First-principles data

With DFT (PBEsol), we obtain for MgCdSSe in No. 156 (under uniaxial strain of +1.2% in the [11-20] direction) (remark: without LO-TO splitting) a maximum zone-center phonon frequency (no LO-TO splitting) of 330 cm-1.

Calculations on TiS in P63/mmc (-1.5% uniaxial strain along [11-20]) with vdW-DF-C09 (remark: without LO-TO splitting) yield a maximum zone-center phonon frequency (no LO-TO splitting) of 361 cm-1.

With r2SCAN meta-GGA, we obtain for NaMgF3 in Pm-3m (remark: without LO-TO splitting) a maximum zone-center phonon frequency (no LO-TO splitting) of 561 cm-1.

Calculations on cubic CrN with DFT (PBE) (remark: not the ground state; without LO-TO splitting) yield a maximum zone-center phonon frequency (no LO-TO splitting) of 220 cm-1. As measured, CrN (Fm-3m) has a highest zone-centre phonon of 403 cm⁻¹ (film, 300 K, far-infrared ellipsometry).